Compound  Symmetry  System  observed  Functional  Remark  Result
LaTiO3  P-3m1  -  LaTiO3 (Pnma): band gap 0.2 eV (300 K, optical conductivity)  DFT (PBE)  -  calculated VBM–CBM gap 0.00 eV
PbSn2C3  P3m1  under uniaxial strain of -3% in the [0001] direction  -  GW (G₀W₀@PBE)  -  calculated VBM–CBM gap 0.31 eV
Hg3SeTe2  P3m1  -  -  PBEsol+D3  -  mean atomic volume 31.9 Å^3/atom
Ca3Cu2O4Cl2  I4/mmm  -1.2% uniaxial strain along [001]  -  PET-OMat-S (machine-learned potential)  -  mean atomic volume 14.7 Å^3/atom
CdSe  -  freestanding sheet  -  PET-MAD-S 1.6 (machine-learned potential)  -  lowest zone-center optical phonon frequency (negative if imaginary) 33.17 cm-1
GeSi6C7  R3m  -  -  B3LYP  -  calculated E_g (direct) 4.762 eV
BaCo2As2O8  R-3  -  volume 13.08 Å³/atom (293 K, diffraction)  PBE+U  -  mean atomic volume 13.7 Å^3/atom
ScAlN2  P4/mmm  -1% biaxial strain in the (110) plane  -  DFT (PBE)  -  calculated E_g (direct) 0.679 eV
NaGdGa6  P4/mmm  -4.5% biaxial strain parallel to (110), zero out-of-plane strain  -  PW91  -  magnetic moment 0.87 μ_B/atom
AuBe5-type ZrNi5  F-43m  -1.2% biaxial strain in the (111) plane  -  EAM (force field)  -  energy difference ΔE with respect to the unstrained lattice 2.939 meV atom⁻¹; direction-averaged in-plane stress σ_ip (positive for tension) -3.361 GPa
GeBi2Te4  I-4m2  -  GeBi2Te4 (R-3m): volume 29.61 Å³/atom (diffraction)  PW91  -  mean atomic volume 34.3 Å^3/atom
YAlO3  R-3  -  -  revPBE  -  calculated E_g (direct) 4.902 eV
LiNbO3  C2/m  -  LiNbO3 (R3c): optical gap 3.85 eV (optical absorption)  HSE06@PBE  -  calculated VBM–CBM gap 5.61 eV
PtPdSi2  Pmn21  -  -  DFT (PBEsol)  -  mean atomic volume 14.7 Å^3/atom
HfW3C2N2  Pmm2  -  -  DFT (PBE)  doubtful: it includes the strain energy of another functional's geometry  ΔH_f -0.34 eV/atom
Al6N5P  P3m1  biaxially strained by +2% in the (0001) plane  -  r2SCAN meta-GGA  -  electronic density of states near the Fermi level (within about 0.4 eV) 0.025 states/eV per atom; direction-averaged in-plane stress σ_ip (positive for tension) 6.635 GPa
In2Ga2P2SbAs  Pm  Pm order with 46% unlike pairs  -  PET-MAD-S 1.6 (machine-learned potential)  -  mean atomic volume 25.6 Å^3/atom
B20-type MnGe  -  +1.5% biaxial strain parallel to (001), zero out-of-plane strain  unstrained MnGe (B20 cubic, P213): ordered moment 1.83 μB (for Mn, 10 K, neutron powder diffraction)  DFT (PBEsol)  -  electronic density of states near the Fermi level (within about 0.2 eV) 0.538 states/eV per atom; degree of spin polarisation around E_F -9.95 %; largest on-site spin moment 2.094 μB; energy difference ΔE with respect to the unstrained lattice 5.415 meV atom⁻¹; direction-averaged in-plane stress σ_ip (positive for tension) 5.040 GPa
bcc Fe  -  biaxially strained by +1.5% in the (001) plane  unstrained Fe (Im-3m): saturation moment per atom 2.22 μB (ground state)  r2SCAN meta-GGA  -  magnetic moment 2.61 μ_B/atom
Ba2SnTiO6  P4mm  -  -  HSEsol  -  calculated VBM–CBM gap 3.57 eV
ThAl2  P6/mmm  uniaxial [0001] strain of +2.4%, laterally clamped  -  r2SCAN meta-GGA  -  electronic density of states near the Fermi level (within about 0.2 eV) 0.204 states/eV per atom; mean Fermi velocity ⟨v_F⟩ 4.588 10⁵ m/s; energy difference ΔE with respect to the unstrained lattice 4.922 meV atom⁻¹; longitudinal stress in uniaxial tension (+) or compression (−) 2.709 GPa
Pb3Ge13  P3m1  strained +1.5% in shear between [1-100] and [0001]  -  DFT (PBE)  -  electronic density of states near the Fermi level (within about 0.4 eV) 0.182 states/eV per atom; energy difference ΔE with respect to the unstrained lattice 0.433 meV atom⁻¹; stress in shear 0.338 GPa
HfZr2TaSi4  Pmm2  -  -  MS2  -  electronic density of states near the Fermi level (within about 0.2 eV) 0.450 states/eV per atom
SrFeO2  P4/mmm  biaxially strained by +2.4% in the (001) plane  unstrained SrFeO2 (P4/mmm): a = 3.991, c = 3.475 Å (295 K, synchrotron powder X-ray diffraction)  DFT (PBEsol)  -  lattice parameter a 3.930 Å; lattice constant c 3.408 Å; calculated density 5.536 g/cm^3; mean NN distance 2.124 Å; minimum distance from O to its nearest neighbors 1.965 Å; maximum distance from O to its first-shell neighbors 1.965 Å